Simulation summary

| Compound | Space group | System | experiment | Theory | Remark | Result |
|---|---|---|---|---|---|---|
| monoclinic BaO6Sr5 | C2/m | - | - | PBEsol | without LO-TO splitting | highest zone-center phonon 421 cm⁻¹ |
| BaLuPd2P2 | C2/m | - | - | r2SCAN+SOC | - | density of states within about 0.4 eV of the Fermi level 0.301 states/eV per atom |
| orthorhombic GaGe3Ti2 | Amm2 | (001) plane strained biaxially by +0.8% | - | r2SCAN | - | volume 16.0 Å³ per atom |
| orthorhombic Si3Ti2V | Amm2 | under 4 GPa | - | mBEEF | - | calculated band gap 0.00 eV |
| Pt2CuGa | Pmmm | - | - | MACE-MPA-0 (machine-learned potential) | without LO-TO splitting | highest zone-center phonon 191 cm⁻¹ |
| tetragonal Hf3Mn2Pd | P4/mmm | - | - | r2SCAN-L | - | formation energy -0.36 eV per atom |
| triclinic AlBr2I | P-1 | under 2 GPa | - | LDA+SOC | - | calculated band gap 2.80 eV |
| rhombohedral AlF6Rh | R-3 | - | - | HSE06 | - | elastic constant C13 39.12 GPa; elastic constant C33 132.6 GPa; elastic constant C44 76.91 GPa; Poisson's ratio (Hill average) 0.100; longitudinal speed of sound in a polycrystal 5.054 km/s; transverse speed of sound in a polycrystal 3.370 km/s |
| Fe7Ga | Fm-3m | - | - | r2SCAN+rVV10 | - | volume 12.0 Å³ per atom |
| rhombohedral Ag2Cl6MgSn | R3 | - | - | r2SCAN | without LO-TO splitting | highest zone-center phonon 249 cm⁻¹ |
| triclinic CuO6Sc3 | P-1 | (010) plane strained biaxially by +1.5% | - | PBEsol | - | energy relative to the unstrained cell 4.971 meV/atom; mean in-plane stress, positive in tension 4.868 GPa |
| trigonal Cd7MgSSe7 | P3m1 | (0001) plane strained biaxially by -1% | - | r2SCAN | - | volume 27.8 Å³ per atom |
| monoclinic ordered In0.5Ga0.5As | Cm | - | In0.5Ga0.5As (alloy): band gap = 0.8 eV (polycrystal, 100 K, direct, n = 5e16 to 2.5e18 cm-3, photoconductivity) | HSE06 | - | calculated band gap 0.80 eV |
| orthorhombic Cd2La3Sn2 | Immm | - | - | MACE-MPA-0 (machine-learned potential) | - | shear modulus (Hill average) 20.73 GPa; Young's modulus (Hill average) 54.02 GPa; highest zone-centre vibration of the computed cell 166.4 cm⁻¹; Poisson's ratio (Hill average) 0.303; longitudinal speed of sound in a polycrystal 3.309 km/s; transverse speed of sound in a polycrystal 1.759 km/s |
| orthorhombic NiSi (nickel monosilicide) | Immm | - | - | r2SCAN | - | density of states within about 0.2 eV of the Fermi level 0.532 states/eV per atom; mean Fermi velocity 4.506 10⁵ m/s |
| tetragonal GdVO4 (gadolinium vanadate) | P4/nbm | - | GdVO4 (I41/a): highest zone-centre phonon = 830 cm⁻¹ (Raman) | PBEsol | without LO-TO splitting | highest zone-center phonon 800 cm⁻¹ |
| monoclinic HgPb2S5Sn2 | Cm | - | - | RS-DDH+SOC | - | calculated smallest direct gap 0.771 eV |
| tetragonal PSnW2 | P4mm | - | - | PBEsol | - | lowest optical phonon at the zone centre (negative if imaginary) 114.9 cm⁻¹ |
| tetragonal CuHfPt2 | I4/mmm | - | - | r2SCAN | - | phonon-limited resistivity at 300 K 9.5 μΩ cm |
| Sc2MoAl2Ga | C2/m | - | - | r2SCAN | - | density 4.811 g/cm³; mean distance to the nearest neighbour 2.794 Å; lattice constant a 9.205 Å; lattice constant b 5.336 Å; lattice constant c 5.333 Å; β of the conventional cell 125.3 ° |
| monoclinic Ag2Ga2SSeTe2 | C2 | +1% (001) biaxial strain, out-of-plane dimension fixed | - | r2SCAN | - | calculated band gap 0.91 eV |
| KTlH2I4 | I422 | - | - | LDA | doubtful | electron effective mass 0.31 electron masses |
| cubic GeLiRhTi | F-43m | - | - | PET-MAD-S 1.6 (machine-learned potential) | without LO-TO splitting | highest zone-center phonon 397 cm⁻¹ |
| monoclinic CaS2 (calcium disulfide) | C2/c | - | - | PBEsol | - | volume 21.4 Å³ per atom |
| cubic Pd3Zn | Pm-3m | - | - | r2SCAN-L | - | density of states within about 0.2 eV of the Fermi level 1.066 states/eV per atom; mean Fermi velocity 3.459 10⁵ m/s |
| monoclinic Br4F4Pb3Sn | Cm | uniaxially strained by -1.6% along [010] | - | rVV10 | - | energy relative to the unstrained cell 1.138 meV/atom; uniaxial stress, positive in tension -0.865 GPa |
| CsRbS | P42/mmc | - | - | DSH | - | calculated band gap 3.94 eV |
| Pb3Sb2S4Te2 | R-3m | - | - | BEEF-vdW | - | hole mass (harmonic mean over directions) 0.204 m_e |
| Ge2Sn5Si | Cmm2 | - | - | r2SCAN+rVV10 | doubtful: it includes the strain energy of another functional's geometry | energy of mixing from GeSi3 and GeSn3 in the Cmme structure 46.88 meV/atom |
| Sb4GaNAs4 | I-4 | on the lattice of In4GaNAs4 | - | r2SCAN | - | mean distance to the nearest neighbour 2.372 Å; mean distance from the Sb site to its first shell of neighbours 2.215 Å |
| cubic Li2YZr | Fm-3m | - | - | r2SCAN+D3(BJ)-ATM | - | volume 21.9 Å³ per atom |
| monoclinic CO2 (carbon dioxide) | Cc | - | CO2 (Pa-3): static permittivity = 2.12 (polycrystal, 96% dense, time-domain reflectometry) | r2SCAN | - | static dielectric constant 6.9 |